BaRh3Al2 (P6/mmm), on the lattice of BaRh3Sn2 by DFT (r2SCAN) => mean distance to the nearest neighbour 2.792 Å, mean distance from the Al site to its 6 nearest neighbours 2.651 Å
YRuPdSi2 (I-4m2) by AM05 => volume 16.2 Å³/atom
Ca2SnTe3 (P-3m1) by MS2 (remark: doubtful: it includes the strain energy of another functional's geometry) => formation energy -1.20 eV/atom
Y2ScCu3 (P4/mmm) by PET-OMAD-S (machine-learned potential) (remark: without LO-TO splitting) => highest zone-center phonon 210 cm-1
SrCdAsI (R-3m), at the lattice parameters of SrZnAsI by HISS => calculated band gap 2.34 eV
PtPd3 (P-6m2) by hybrid DFT (HSE06) (remark: doubtful: it includes the strain energy of another functional's geometry) => formation energy 0.00 eV/atom
RuCoNiAl3 (P4mm) by HSE03 => bulk modulus 192 GPa
thoreaulite (SnTa2O6) by DFT (r2SCAN) => density 8.201 g/cm³, mean distance to the nearest neighbour 1.932 Å, lattice constant a 17.26 Å, lattice constant b 4.870 Å, lattice constant c 5.556 Å, β of the conventional cell 91.38 °
LaRu2Cu2C (P4/mmm) by DFT (r2SCAN) => density of states within about 0.2 eV of the Fermi level 0.790 states/eV per atom
cubic nitrogen dioxide by B3LYP => calculated band gap 4.74 eV
Mg2CuN2 (C2/m) by r²SCAN+rVV10 => formation energy -0.45 eV/atom
ZrTaIr2 (Pm) by SevenNet-l3i5 (machine-learned potential) => formation energy -0.67 eV/atom
MgHfAg2 (Fm-3m) by WC => density of states within about 0.2 eV of the Fermi level 0.493 states/eV per atom, mean Fermi velocity 5.494 10⁵ m/s
RaAlInTe4 (I222), under uniaxial strain of -2.4% in the [100] direction by hybrid DFT (HSE06) => lowest optical phonon at the zone centre (negative if imaginary) 23.22 cm⁻¹
Ta2NbC3 (Amm2) by DFT (PBEsol) => calculated band gap 0.00 eV
cesium dichlorobromide (CsBrCl2) (R-3m) by HISS => calculated smallest direct gap 4.803 eV, hole mass (harmonic mean over directions) 2.497 m_e, shear modulus (Hill average) 5.24 GPa, Young's modulus (Hill average) 13.43 GPa, elastic constant C11 17.22 GPa, elastic constant C12 7.37 GPa
VCrIr3Ni3 (P-6m2) by DFT (PBEsol) => formation energy -0.24 eV/atom
CsBe4As3 (P4/mmm) by DFT (PBEsol) (remark: without LO-TO splitting) => highest zone-center phonon 549 cm-1
RbNa2P (Fm-3m) by DD-RSH-CAM => calculated band gap 1.65 eV
CaMgPt2Al (I-4m2) by DFT (PBEsol) => elastic constant C33 169.2 GPa, elastic constant C44 27.19 GPa, Drude plasma energy (mean over directions) 5.552 eV, Drude plasma energy (in the basal plane) 5.260 eV, Drude plasma energy (along c) 6.093 eV, resistivity times mean free path, ρλ (mean over directions) 12.98 10⁻¹⁶ Ω m²
Zr2AuGa (P4/mmm) by AM05 => calculated band gap 0.00 eV
AuSnBi (P3m1) by hybrid DFT (HSE06) => lowest optical phonon at the zone centre (negative if imaginary) 79.33 cm⁻¹
Sc6Ga2O (Fm-3m) by SCAN+rVV10 => formation energy -1.08 eV/atom
alpha-silver gallium oxide by rMS-RPBEl => volume 12.4 Å³/atom [experiment: AgGaO2 (Pna21): volume = 13.59 Å³/atom (293 K, diffraction)]
YSc3S4 (Pm-3m) by DFT (r2SCAN) => volume 18.7 Å³/atom
Na2HgSiS2Se2 (C2) by hybrid DFT (HSE06) => calculated band gap 1.91 eV
PbCdSn2Se4 (P2/m), +1.6% (001) biaxial strain, out-of-plane dimension fixed by PET-OMAD-S (machine-learned potential) => lowest optical phonon at the zone centre (negative if imaginary) 27.38 cm⁻¹
CrNiSe2 (P-31m) by N12 (remark: not the ground state) => formation energy -0.24 eV/atom
wurtzite beryllium oxide, under uniaxial strain of -1% in the [1-100] direction by Tersoff (force field) => volume 7.4 Å³/atom [experiment: unstrained BeO (P63mc): volume = 6.90 Å³/atom (diffraction)]
KSe8 (I4/mmm) by DFT (r2SCAN) => density 3.500 g/cm³, mean distance to the nearest neighbour 2.326 Å, lattice constant a 7.595 Å, lattice constant c 11.03 Å, mean distance from the Se site to its first shell of neighbours 2.192 Å
ZrRhPdAu (Pmmm) by MACE-MPA-0 (machine-learned potential) (remark: without LO-TO splitting) => highest zone-center phonon 187 cm-1
IrPd (P4/mmm) by DFT (PBEsol) => bulk modulus 293 GPa